{"formula": "Nb5As6", "sg": "P63/mcm", "xc": "PET-OMat-S (machine-learned potential)", "single-crystal elastic constant C44 [GPa]": 58.91, "Poisson's ratio (Voigt–Reuss–Hill average)": 0.287, "v_L (polycrystal) [km s⁻¹]": 4.436, "S-wave velocity of the polycrystalline material [km s⁻¹]": 2.425, "elastic Debye temperature θ_D [K]": 301.5}
{"formula": "TiGeO4", "sg": "Cmmm", "case": "at 7.5 GPa", "xc": "rigid-ion Morse (force field)", "mean atomic volume [Å3/atom]": 9.7}
{"formula": "ZrGeO4", "sg": "P-4m2", "xc": "DFT-PBE", "remark": "doubtful: it includes the strain energy of another functional's geometry", "formation energy per atom [eV/atom]": -2.22}
{"formula": "fluorite-type mercury difluoride", "case": "at the lattice parameters of CdF2", "xc": "DFT-PBEsol", "K_0 [GPa]": 153, "experiment": "HgF2 (Fm-3m): bulk modulus = 94.4 GPa (powder, high-pressure X-ray diffraction)"}
{"formula": "D019 Ti3Sn", "sg": "P63/mmc", "case": "+1.5% shear strain between [11-20] and [0001]", "xc": "DFT-PBEsol", "density of states within about 0.2 eV of the Fermi energy [states/eV per atom]": 1.029, "E(ε) − E(0) [meV atom⁻¹]": 0.269, "shear component of the stress tensor [GPa]": 0.335}
{"formula": "Se2MoO9", "sg": "Cmmm", "case": "under 9 GPa pressure", "xc": "DFT-PBEsol", "length of lattice vector a [Å]": 6.735, "lattice constant b [Å]": 12.12, "c [Å]": 3.621, "mass per unit volume [g/cm3]": 4.469, "mean nearest-neighbour (NN) spacing [Å]": 1.782}
{"formula": "NaI", "sg": "Fm-3m", "xc": "GW (G₀W₀@PBE)", "calculated band gap E_g [eV]": 5.57, "experiment": "band gap = 5.8 eV"}
{"formula": "B1 columbium carbide", "case": "(001) in-plane biaxial strain of +2.25%", "xc": "PET-OMat-S (machine-learned potential)", "min. optical phonon freq. at Γ (imag. as negative) [cm⁻¹]": 413.6}